Calculated properties

At the DFT-PBEsol level, AlCu2Ni (P4/mmm, #123) (at the lattice parameters of TiCu2Al) shows a net spin moment of 0.00 μ_B/atom.
According to SevenNet-0+D3(BJ) (machine-learned potential), Be4InIr (F-43m, #216) has a longitudinal sound speed in the polycrystalline material of 5.929 km s⁻¹, a transverse acoustic velocity v_T in polycrystalline form of 2.799 km s⁻¹ and a Debye temperature (elastic) of 431.5 K.
According to DFT (LDA), BiO2SSc (P4mm, #99) has an average ε_∞ of 7.406, a long-wavelength index of refraction (isotropic average) of 2.721, a refractive index difference n_e − n_o of -0.369 and a frequency of the lowest Γ-point optical mode (negative values denote imaginary frequencies) of 62.62 cm-1.
At the mBEEF level, AlGeLa (P6/mmm, #191) (remark: doubtful: it includes the strain energy of another functional's geometry) shows an E_f of -0.66 eV atom⁻¹.
At the DFT (r2SCAN) level, MnPt5 (Cmmm) (+1% biaxial strain in the (010) plane) (remark: without LO-TO splitting) shows a highest-frequency Γ mode without LO–TO splitting of 214 cm-1.
At the RPA@r²SCAN level, AlCuNbRu (F-43m, #216) shows an E_f of -0.30 eV atom⁻¹.
According to LDA (VWN), HfSiTi (I4/mmm, #139) has an electronic density of states near the Fermi level (within about 0.2 eV) of 0.884 states/eV per atom.
According to DFT (r2SCAN), pyrite-type N2Si (uniaxial strain ε = -1% along [111]) has a total energy per atom referenced to zero strain of 2.035 meV atom⁻¹ and a longitudinal stress in uniaxial tension (+) or compression (−) of -8.975 GPa.
At the hybrid DFT (HSE06) level, Cd4S4TeZn (I-4m2, #119) shows a calculated lowest direct band-gap energy E_dir of 1.424 eV.
According to MACE-MPA-0 (machine-learned potential), BaSrPtGe (R3m) has a C44 of 2.84 GPa and a polycrystalline Poisson's ratio ν (Hill average) of 0.247.
At the hybrid DFT (HSE06) level, BaCu2HfS4 (I222) (+2.4% uniaxial strain along [100], other dimensions held) shows a calculated lowest direct band-gap energy E_dir of 2.538 eV.
At the DFT (LDA) level, Ag2B2S2SeTe (C2, #5) shows a directional harmonic mean hole mass ⟨1/m_h*⟩⁻¹ of 0.432 m₀ and a maximum phonon frequency at Γ (simulation cell) of 684.8 cm-1.
At the hybrid DFT (HSE06) level, AgBS2 (I-42d, #122) shows a calculated band gap of 3.03 eV.
At the hybrid DFT (HSE06) level, AgBr4Cu2K (I222, #23) shows a calculated band gap of 3.12 eV.
According to DFT-PBEsol, OsPSb (Pmn2_1, #31) has a bulk modulus B_0 of 178 GPa.
According to PBEsol+DMFT, RuPt3Ni2 (P3m1) has a largest long-lived d-shell local moment in the paramagnetic state of 0.483 μB, a largest unscreened (instantaneous) d-shell local moment of 1.623 μB and a quasiparticle mass enhancement of 1.841.
At the LDA (VWN) level, Mn4ScTi (F-43m, #216) shows a net spin moment of 0.25 μ_B/atom.
At the DFT (r2SCAN) level, Ag3CuTi2 (P-6m2, #187) (+1.5% (11-20) biaxial strain) shows an average volume per atom of 16.2 Å³ per atom.
At the PET-OMat-S+D3(BJ) (machine-learned potential) level, 3R-ZrCl2 (R3m) shows an average volume per atom of 21.0 Å³ per atom. When it is measured, the volume is 21.33 Å³/atom (diffraction).
At the DFT-PBEsol level, Se2Si (I-42d, #122) shows a frequency of the lowest Γ-point optical mode (negative values denote imaginary frequencies) of 64.77 cm-1, an average κ_L at room temperature of 4.536 W/m·K, a phonon thermal conductivity κ_ph in the plane normal to c at room temperature of 4.178 W/m·K, a c-axis lattice thermal conductivity at room temperature of 5.250 W/m·K and an average lattice thermal conductivity of the isotopically pure crystal at room temperature of 4.710 W/m·K.
According to r²SCAN+D3(BJ)+SOC, HfSe2Te2V (P-3m1, #164) has an electronic density of states near the Fermi level (within about 0.2 eV) of 0.568 states/eV per atom, a largest atomic spin magnetic moment of 1.666 μB and a largest single-atom μ_orb (magnitude) of 0.052 μB.
According to hybrid DFT (HSE06), SrAsH (P21/m) (-1.6% biaxial strain in the (010) plane) has a distance from Sr to its farthest first-shell neighbor of 2.748 Å and an ε_zz (z normal to the (010) plane) of 1.082 %.
According to DFT (r2SCAN), Hf3ZrN2S2 (P3m1) has a ρ of 10.27 g/cm3, an average nearest-neighbour interatomic distance of 2.349 Å, a lattice parameter a of 3.362 Å, a c of 11.87 Å and an avg. NN distance at the N site (6 neighbors) of 2.262 Å.
According to rev-vdW-DF2, BiCu5 (C2/m, #12) has an electronic density of states near the Fermi level (within about 0.2 eV) of 0.289 states/eV per atom.
At the DFT (r2SCAN) level, rock-salt InSe (uniaxial strain ε = +2% along [001]) (remark: without LO-TO splitting) shows a highest-frequency Γ mode without LO–TO splitting of 104 cm-1. Experimentally, unstrained InSe (γ (3R), R3m) has a highest zone-centre phonon of 225 cm⁻¹ (single crystal, A1 nonpolar mode, Raman scattering).
According to EAM (force field), TaTi2W5 (C2/m, #12) has a bulk modulus B_0 of 222 GPa.
At the DFT (r2SCAN) level, BSi2Sb (I-42d) shows an average volume per atom of 18.5 Å³ per atom.
At the DFT-PBEsol level, CdHfO3 (R3c, #161) shows an E_f of -2.53 eV atom⁻¹.
At the DFT (LDA) level, Co3Cs2KSe6 (C2/m, #12) shows a calculated band gap of 0.41 eV.
At the EAM (force field) level, Mg2Zr3 (R-3m, #166) shows a C44 of 23.93 GPa, a polycrystalline Poisson's ratio ν (Hill average) of 0.410, a longitudinal sound speed in the polycrystalline material of 5.601 km s⁻¹, a transverse acoustic velocity v_T in polycrystalline form of 2.185 km s⁻¹ and a Debye temperature (elastic) of 263.3 K.
At the SevenNet-l3i5+D3(BJ) (machine-learned potential) level, BiNO2F6 (Cmmm) (at 6 GPa) (remark: without LO-TO splitting) shows a highest-frequency Γ mode without LO–TO splitting of 2504 cm-1.
According to MACE-MPA-0 (machine-learned potential), CuGaHg2Te4 (Cm, #8) (at the lattice parameters of CuHg2InTe4) (remark: without LO-TO splitting) has a highest-frequency Γ mode without LO–TO splitting of 162 cm-1.